InSe3 (P1), sheet, 2 layers | r²SCAN+D3(BJ)-ATM | cleavage energy 0.3 J/m^2
TaMoSe<sub>4</sub>, neutral antisite tantalum on the molybdenum sublattice in a sheet, 36-atom cell | MS0 | vacuum work function 5.6 eV
SrPd4Si2 (P42/mnm), neutral Sr vacancy, 28-atom cell, from the pure elements | r2SCAN meta-GGA | energy of formation 2.8 eV
YRhPt2 (P4/mmm), neutral Y vacancy, 32-atom cell, from the pure elements | PET-OMAD-S (machine-learned potential) | energy of formation 5.1 eV
LaYSeS(11-20) (R3m, #160), 8.0 Å film | HSE06 hybrid DFT (remark: doubtful: it includes the strain energy of another functional's geometry) | surface energy 1.0 J/m^2
Ta3V2N5 (P-6m2), C substituting for N (site 1 of 3), 1 in 20 | r2SCAN meta-GGA | cell parameter a 2.878 Å | unit cell dimension c 13.91 Å | mean dopant–neighbour distance over the 6 closest atoms 2.152 Å | change in cell volume per atom 0.302 %
wurtz-stannite Ag<sub>2</sub>ZnSiS<sub>4</sub>, germanium-on-silicon substitution, 1 in 4 | DD-r²SCANH | calculated widest DOS gap near the Fermi level E<sub>F</sub> 2.808 eV | calculated ε(lowest unoccupied) − ε(highest occupied) 2.808 eV [measured: undoped Ag2ZnSiS4 (Pc): optical gap 3.28 eV (at an unstated temperature, by diffuse reflectance spectroscopy)]
Zr<sub>2</sub>CuGe<sub>4</sub>(001) (Cmcm, #63), 5.6 Å film | PET-OMat-S (machine-learned potential) | surface energy 1.4 J/m^2
Al<sub>2</sub>O<sub>3</sub>(010) (P2<sub>1</sub>/c, #14), 6.0 Å film | WC | ionization energy 7.6 eV
InGaF6 (R-3), Si substituting for In, 1 in 4 | r²SCAN+D3(BJ) (remark: doubtful) | net magnetic moment of the simulation cell (spin only) 0.000 μB | maximum local spin moment 0.000 μB
Ti<sub>2</sub>Cr(101) (I4/mmm, #139), 8.7 Å film | DFT (PBEsol) | surface energy 2.5 J/m^2
BaNbRhAs<sub>2</sub> (I-4m2, #119) | WC | calculated bandgap 0.0 eV
Rh<sub>2</sub>AgGa<sub>2</sub> (P4/mbm, #127) | HSEsol | calculated bandgap 0.0 eV
Fe<sub>2</sub>AlB<sub>2</sub> (P4/mbm, #127) | DFT (PBEsol) | net magnetization 0.5 μB per atom [measured: FeAl0.5B (alloy, Cmmm): saturation moment per atom 0.476 μB (2 K, SQUID saturation magnetization)]
CdI2-type SiS<sub>2</sub> | rVV10 | volume per atom 19 Å³/atom [measured: SiS2 (I-42d): volume 21.34 Å³/atom (diffraction)]
GaB<sub>2</sub>N<sub>3</sub> (Amm2, #38) | GLLB-SC | hole effective mass (harmonic mean over directions) 2.445 m₀
SnZrO<sub>3</sub> (R-3, #148), neutral tin vacancy, 40-atom cell | HSE06 hybrid DFT | calculated widest DOS gap near the Fermi level E<sub>F</sub> 2.920 eV | calculated ε(lowest unoccupied) − ε(highest occupied) 0.275 eV
HgZnCd<sub>2</sub>S<sub>4</sub> (Amm2, #38) | DFT (PBEsol) | formation enthalpy -0.5 eV atom⁻¹
ScHfCoZn (P4mm, #99), zirconium-on-hafnium substitution, 12.5% Zr | r2SCAN meta-GGA (remark: doubtful) | net magnetic moment of the simulation cell (spin only) 5.257 μB | maximum local spin moment 1.447 μB
Hf<sub>2</sub>TiIrO<sub>8</sub>(100) (Cmm2, #35), 10.0 Å film | HISS | calculated bandgap 0.0 eV
Ba4LiAg3Cu4As8 (I-42m) | SevenNet-0 (machine-learned potential) | volume per atom 22 Å³/atom
SrCuBi (P4/nmm, #129), lanthanum-on-strontium substitution, 1 in 8 | r²SCAN-L | average DOS within approximately ±0.4 eV of the Fermi level 0.207 states/eV per atom
Ta<sub>4</sub>V<sub>2</sub>Si<sub>5</sub> (C2/c, #15) | HSE12s | average DOS within approximately ±0.4 eV of the Fermi level 0.409 states/eV per atom
Fe<sub>2</sub>PdNi<sub>2</sub> (P4/mbm, #127) | DFT (PBEsol) | volume per atom 12 Å³/atom
AcScTeO<sub>6</sub>(11-20) (P312, #149), 10.7 Å film | HSE06 hybrid DFT | calculated bandgap 4.2 eV
V2RhPd2 (I4/mmm) | DFT (PBEsol) | average DOS within approximately ±0.2 eV of the Fermi level 0.755 states/eV per atom
ScSCl (Pmmn) | TASK | electron effective mass m* 1.24 m₀
La2PtSe (R-3m), Cl substituting for Se, 1 in 7 | DFT-LDA | average DOS within approximately ±0.4 eV of the Fermi level 0.735 states/eV per atom
TaVB<sub>3</sub>(001) (Cmcm, #63), 6.1 Å film | HSE06 hybrid DFT (remark: doubtful: it includes the strain energy of another functional's geometry) | surface energy 3.4 J/m^2
CoNi3Cu4 (Fmm2) | r2SCAN meta-GGA | formation enthalpy 0.1 eV atom⁻¹
VPdAu(110) (I4mm, #107), 9.7 Å film | MACE-MPA-0 (machine-learned potential) | surface energy 1.5 J/m^2
ordered Hf<sub>0.25</sub>Zr<sub>0.75</sub>N (P4/mmm, #123), phosphorus-on-nitrogen substitution (next to 6 Zr), 1 in 16 | HSE06 hybrid DFT | energy of substitution 3.2 eV